DFT results

Na2CdGeO4 in I-4
functional: HSE06
calculated band-gap energy: 3.81 eV

NbI4 (niobium(IV) iodide) in Cmc2_1
functional: r²SCAN+rVV10
formation energy per atom: -0.57 eV atom⁻¹
measured: formation enthalpy = -0.539 eV/atom

barium thorium selenide (Ba3ThSe7) in Imm2
functional: r²SCAN
formation energy per atom: -1.92 eV atom⁻¹

Zr-Ni-Ga compound Zr4NiGa in I422
functional: r²SCAN
calculated density: 7.08 g/cm^3
energy relative to the most stable decomposition products: 41 meV per atom
cohesive energy: 5.42 eV atom⁻¹
DOS at EF: 1.13 per eV per atom

MnGaB in Cmmm
functional: r²SCAN
calculated density: 6.46 g/cm^3
DOS at EF: 0.26 per eV per atom

Al2 O8 P1 V1 in C2
functional: r²SCAN+U, harmonic
softest zone-centre optic mode frequency (r²SCAN+U, negative when imaginary): 37 1/cm
highest Γ-point phonon frequency without LO-TO splitting (r2SCAN+U): 1183 1/cm
lowest phonon frequency at cell-doubling wave vectors (r2SCAN+U, negative if imaginary): 20 1/cm
largest imaginary phonon frequency (r2SCAN+U, reported as negative, 0 if none): 0 1/cm
highest lattice vibrational frequency from r2SCAN with a Hubbard U correction: 1237 1/cm
⟨ωph⟩ (r2SCAN+U): 501 1/cm

2H-tungsten(IV) selenide
functional: DD-r²SCANH with spin-orbit coupling
DD-r2SCANH minimum direct gap minus fundamental gap: 0.25 eV

Zr10Sn6Sb in P-31m, no spin
functional: r²SCAN
volume: 22.7 A^3/atom

hafnium zirconium nitride (Hf3ZrN4) in P-6m2
functional: PBE
formation energy per atom: -1.71 eV atom⁻¹

tantalum cobalt boride (TaCo3B2) in P6/mmm
functional: r²SCAN
B0: 305 GPa

Ta-Mn compound TaMn in Pm-3m
functional: PBE
calculated density: 13.67 g/cm^3
energy relative to the most stable decomposition products: -80 meV per atom
cohesive energy: 6.27 eV atom⁻¹
DOS at EF: 0.25 per eV per atom

potassium lithium aluminum fluoride (K2LiAlF6) in P4/mmm
functional: DD-r²SCANH
calculated band-gap energy: 13.13 eV

sodium copper selenide (NaCuSe) in P6_3/mmc
functional: r²SCAN
volume: 19.9 A^3/atom
measured: NaCuSe (P4/nmm): volume = 19.11 Å³/atom (diffraction)

barium aluminum carbide (BaAlC3) in P6/mmm
functional: r²SCAN+rVV10
calculated density: 3.89 g/cm^3
energy relative to the most stable decomposition products: 9 meV per atom
cohesive energy: 6.02 eV atom⁻¹
DOS at EF: 0.36 per eV per atom

Ba2As in P-3m1
functional: r²SCAN+rVV10
volume: 52.9 A^3/atom
measured: Ba2As (I4/mmm): volume = 38.07 Å³/atom (diffraction)

zinc nickel scandium oxide (Zn2Ni3ScO8) in R-3m
functional: r²SCAN
magnetization M: 0.21 μ_B/atom

Cs2Ti2O5 in P-43m
functional: r²SCAN
volume: 23.1 A^3/atom

La-Pd-In compound LaPd2In in P6_3/mmc
functional: r²SCAN
formation energy per atom: -0.85 eV atom⁻¹

CaB2 (calcium diboride) in P6/mmm, NSP calculation
functional: r²SCAN
formation energy per atom: -0.21 eV atom⁻¹

barium zinc iron oxide (Ba4Zn2Fe2O9) in C2, transition: Néel
functional: r²SCAN fit to orders
Curie-Weiss temperature from energy mapping: -1010 K
spin-wave bandwidth (total-energy mapping method): 92 meV
magnon velocity vm by energy-mapping analysis: 37.9 km s⁻¹

alpha-MoCl3 in C2/m
functional: HSE06
calculated band-gap energy: 3.20 eV

Cu2 Ge2 O4 Y3 in I4/mmm
functional: r²SCAN+rVV10
calculated band-gap energy: 0.00 eV

rubidium manganese chromium telluride (Rb2MnCr2Te5) in P3m1
functional: r²SCAN+rVV10
calculated density: 5.23 g/cm^3
energy relative to the most stable decomposition products: 52 meV per atom
cohesive energy: 3.25 eV atom⁻¹

LuAlO3 (lutetium orthoaluminate) in P6_3/mmc
functional: PBE
magnetization M: 0.00 μ_B/atom